Computed values

formula & symmetry & system & functional & remark & result & lab value \\
\hline
MgHgMo$_2$N$_4$ & #164 & - & PET-OMat-S (machine-learned potential) & - & atomic volume 12 Å^3/atom & - \\
SrMgCdInSn & #5 & - & DFT-LDA & - & computed band gap E$_g$ 0.0 eV & - \\
RhAl$_2$ & #63 & - & HSE06 hybrid DFT & - & formation energy per atom -0.9 eV/atom & - \\
ScFe & #221 & - & DFT (PBEsol) & - & magnetization M 0.4 μB per atom & - \\
LaMnSi & #129 & - & rVV10 & without LO-TO splitting & highest Γ-point phonon frequency 341 cm^-1 & - \\
CsSrAs & #129 & - & PET-OMAD-S (machine-learned potential) & - & G$_{Hill}$ 8.12 GPa; E$_{VRH}$ 21.30 GPa; C$_{11}$ 36.57 GPa; C$_{12}$ 5.34 GPa; C$_{13}$ 13.27 GPa; C$_{33}$ 32.39 GPa & - \\
CuC2N3 & Cmcm & - & HSE06+D3(BJ) & - & formation energy per atom 0.4 eV/atom & - \\
CaLa2PtO & P4/mmm & - & optB88-vdW & doubtful: it includes the strain energy of another functional's geometry & formation energy per atom -1.6 eV/atom & - \\
WRh$_2$Cu & #47 & - & SOGGA11 & without LO-TO splitting & highest Γ-point phonon frequency 218 cm^-1 & - \\
BaAu$_2$P$_4$ & #70 & +2% isotropic strain within the (010) plane & PET-MAD-S 1.6 (machine-learned potential) & without LO-TO splitting & highest Γ-point phonon frequency 442 cm^-1 & - \\
InGa6P7 & R3m & -2% biaxial strain in the (0001) plane & r2SCAN+rVV10 & - & strain-induced change in total energy 10.59 meV atom⁻¹; ⟨σ$_∥$⟩ (tension positive) -4.203 GPa & - \\
CsRbSn$_2$O$_3$ & #166 & -0.8% isotropic strain within the (10$\bar{1}$0) plane & SCAN+rVV10 & - & computed lowest direct bandgap 1.216 eV & - \\
SnB$_2$TiS$_6$ & #148 & - & SevenNet-l3i5 (machine-learned potential) & - & frequency of the lowest Γ-point optical mode (negative values denote imaginary frequencies) 26.46 cm^-1 & - \\
magnesium telluride & #59 & - & PET-OMat-S (machine-learned potential) & - & atomic volume 37 Å^3/atom & MgTe (P63mc): volume 33.00 Å³/atom (diffraction) \\
ZrTaNbSi$_6$ & #3 & - & DFT (PBEsol) & - & Debye temperature from elastic constants 610.8 K & - \\
Ca2PtPd & P4/mmm & - & DFT (PBEsol) & - & bulk modulus B 72 GPa & - \\